DFT results

- MgGeNP (P3m1, trigonal), +1% [11-20] uniaxial strain: GGA-PBEsol V/N 16.8 Å³/atom
- SnGe4Si7 (Cm), +0.75% uniaxial strain along [010]: r²SCAN theoretical Eg 0.47 eV
- NbTi2MoN4 (P4/mmm, tetragonal), at 6 GPa: GGA-PBE electronic density of states near the Fermi level (within about 0.2 eV) 0.520 states/eV per atom
- orthorhombic silver(I) sulfate (Fddd, orthorhombic): PBE+D3(BJ) ΔHf -0.90 eV/atom [experimental value: formation enthalpy = -716 kJ/mol (298.15 K, evaluated thermochemical table)]
- Sn2TeSSe2, ultrathin sheet, ε_biax = +1.5% in plane: HSEsol theoretical Eg 0.00 eV
- YTiFe4 (F-43m, cubic): PET-OMat-S (machine-learned potential) longitudinal wave speed cL in a polycrystal 4.838 km/s, isotropic aggregate VS 2.706 km/s, elastic-constant Debye temperature TD 368.4 K
- Ge2ZrSiO6 (Amm2): r²SCAN V/N 12.7 Å³/atom
- antiperovskite Fe3RhN (Pm-3m, cubic), under biaxial strain of -0.5% in the (001) plane: GGA-PBE (remark: doubtful) electronic density of states near the Fermi level (within about 0.2 eV) 0.802 states/eV per atom, spin polarisation near the Fermi level -50.28 %
- InMn2AlSn2 (P4mm, tetragonal), AFM stacking of FM (110) layers: GGA-PBE V/N 19.8 Å³/atom
- W2Mo2Ru3Rh (Pm, monoclinic), -3.6% [100] uniaxial strain: PET-OMat-S (machine-learned potential) E_strain 14.38 meV per atom, uniaxial stress (tension positive) -8.294 GPa
- WMoS2Se2 (P-6m2, hexagonal): PBE+D3(BJ) V/N 18.5 Å³/atom
- RbTlBi2O4 (C2, monoclinic), -1% [100] uniaxial strain: HSE06@PBE theoretical Eg 3.12 eV
- ZrTaNbN3 (Imm2, orthorhombic), +1% [100] uniaxial strain: GGA-PBE V/N 11.3 Å³/atom
- GeSiO4 (C2, monoclinic): PBE+D3(BJ) me* 0.59 m_0
- LiAg2Cd (Fm-3m, cubic), keeping the MgAg2Cd lattice: GGA-PBEsol electronic density of states near the Fermi level (within about 0.2 eV) 0.304 states/eV per atom, average vF 11.76 10⁵ m/s, C11 54.50 GPa, C12 54.72 GPa, C44 32.57 GPa
- Cd2SSe (P3m1, trigonal), ε_biax = +3% in the (11-20) plane, all other strains zero: GGA-PBEsol average nearest-neighbor distance 2.605 angstrom, shortest center-to-vertex distance in the S coordination polyhedron 2.583 angstrom, maximum first-shell S–neighbour separation r_max 2.612 angstrom
- Hf4CdAlC2 (P-6m2, hexagonal): MACE-MPA-0 (machine-learned potential) bulk modulus B0 125 GPa
- Hf2SSeTe2 (Cm), -3% biaxial strain in the (100) plane, other dimensions held: PBE+D3(BJ) electronic density of states near the Fermi level (within about 0.4 eV) 0.259 states/eV per atom, E_strain 16.83 meV per atom, avg. in-plane stress (+ = tension) -3.537 GPa
- brookite (titania), ε_biax = +1.6% in the (010) plane, all other strains zero: MACE-MPA-0+D3(BJ) (machine-learned potential) E_strain 7.154 meV per atom, avg. in-plane stress (+ = tension) 6.317 GPa
- NbSnSSe3, sheet: GGA-PBE (remark: doubtful) WF 5.30 eV
- Sc2InAl3Cu3O12 (Cm, monoclinic): SevenNet-0 (machine-learned potential) V/N 11.2 Å³/atom
- monoclinic GaAlO3, -1.5% [010] uniaxial strain: GGA-PBE length of lattice vector a 12.38 angstrom, unit cell dimension b 2.981 angstrom, lattice parameter c 5.763 angstrom, mass density 4.643 g/cc, average nearest-neighbor distance 1.816 angstrom, shortest center-to-vertex distance in the Ga coordination polyhedron 1.946 angstrom
- HfZr3O8 (Cmmm, orthorhombic): MACE-MPA-0+D3(BJ) (machine-learned potential) total energy with respect to the Immm-ordered phase -0.067 meV per atom
- lead ferrotantalate (Fm-3m, cubic), +3% [111] uniaxial strain, lateral dimensions fixed: SevenNet-l3i5 (machine-learned potential) (remark: not the ground state) E_strain 9.624 meV per atom, uniaxial stress (tension positive) 7.308 GPa